First-principles data

## NaRh4Ge6 in I-42m
DFT (r2SCAN) results
V/N: 17.3 Å^3/atom

## Ga7AlSb8 in F-43m, #216
r²SCAN+rVV10 results
V/N: 28.5 Å^3/atom

## SrMg2Sb2 in P-3m1, #164
DFT (r2SCAN) results
V/N: 30.4 Å^3/atom
expt.: volume 29.96 Å³/atom (diffraction)

## ZrGeTe in P4/nmm, #129
r²SCAN+rVV10 results
V/N: 22.8 Å^3/atom
expt.: volume 21.42 Å³/atom (diffraction)

## ScCuSi in Pnma
DFT (r2SCAN) results
V/N: 15.5 Å^3/atom

## KBa3Pt8 in R3m, #160
DFT (r2SCAN) results
V/N: 20.8 Å^3/atom

## SbTe2 in C2/m
optB86b-vdW results
V/N: 33.4 Å^3/atom

## L12 Fe3Al in Pm-3m
DFT (r2SCAN) results
V/N: 12.1 Å^3/atom

## OsW7S16 in Cm, #8
HSE06+D3 results
V/N: 16.8 Å^3/atom

## antifluorite Na2O, non-spin-polarized
DFT (r2SCAN) results
V/N: 13.8 Å^3/atom
expt.: Na2O (Fm-3m): volume 14.25 Å³/atom (diffraction)

## Tb2RhAl4Si2 in I4/mmm, #139
DFT (r2SCAN) results
V/N: 18.7 Å^3/atom

## Rb4AuI3 in Cmmm
r²SCANh results
V/N: 48.7 Å^3/atom

## Ho2GaTe in Cmcm, #63
r²SCAN+rVV10 results
V/N: 25.4 Å^3/atom

## delafossite YCuO2 in R-3m
r²SCAN+rVV10 results
V/N: 15.2 Å^3/atom

## AlZr4N3 in P63/mmc
revTPSS results
V/N: 14.1 Å^3/atom

## TiS in P4/nmm, #129
DFT (r2SCAN) results
V/N: 16.2 Å^3/atom
expt.: TiS (R-3m): volume 14.86 Å³/atom (diffraction)

## chalcopyrite MgSnAs2
DFT (LDA) results
V/N: 26.7 Å^3/atom

## L10 VPt
DFT (r2SCAN) results
V/N: 14.2 Å^3/atom
expt.: volume 14.08 Å³/atom (diffraction)

## Li4Fe3Cr3Sb2O16 in Cm, #8
r²SCAN+U results
V/N: 10.3 Å^3/atom

## BiFeO3 in R-3, #148
r²SCAN+U results
V/N: 15.6 Å^3/atom
expt.: BiFeO3 (R3c): volume 12.40 Å³/atom (10 K, diffraction)

## Cs3Hg4 in Immm, #71
r²SCAN+rVV10 results
V/N: 43.5 Å^3/atom

## Ti2VO5 in C2/c, #15
r²SCAN+U+rVV10 results
V/N: 10.6 Å^3/atom

## Ti3Sn2O10 in Cmm2, #35
DFT (r2SCAN) results
V/N: 11.1 Å^3/atom

## Y3MgZn4 in P4/mmm
DFT (r2SCAN) results
V/N: 21.3 Å^3/atom

## CsLaCdS3 in Cmcm, #63
hybrid DFT (HSE06) results
V/N: 31.8 Å^3/atom

## SbSiTe3 in R-3, #148
vdW-DF-cx results
V/N: 31.3 Å^3/atom

## Yb in Fm-3m
DFT (r2SCAN) results
V/N: 35.1 Å^3/atom
expt.: volume 41.28 Å³/atom (diffraction)

## Ca4RhZr3V8O32 in I-42m
DFT (r2SCAN) results
V/N: 12.6 Å^3/atom

## TiTa5C6 in C2/m, #12
DFT (r2SCAN) results
V/N: 10.9 Å^3/atom

## trigonal GeSb4Te7 in P-3m1
HSE06+D3 results
V/N: 29.4 Å^3/atom

## Sr16Co7ScNb8O48 in Fm-3m, #225
hybrid DFT (HSE06) results
V/N: 11.8 Å^3/atom

## TiV3C2As2 in P3m1, #156
DFT-PBEsol results
V/N: 11.8 Å^3/atom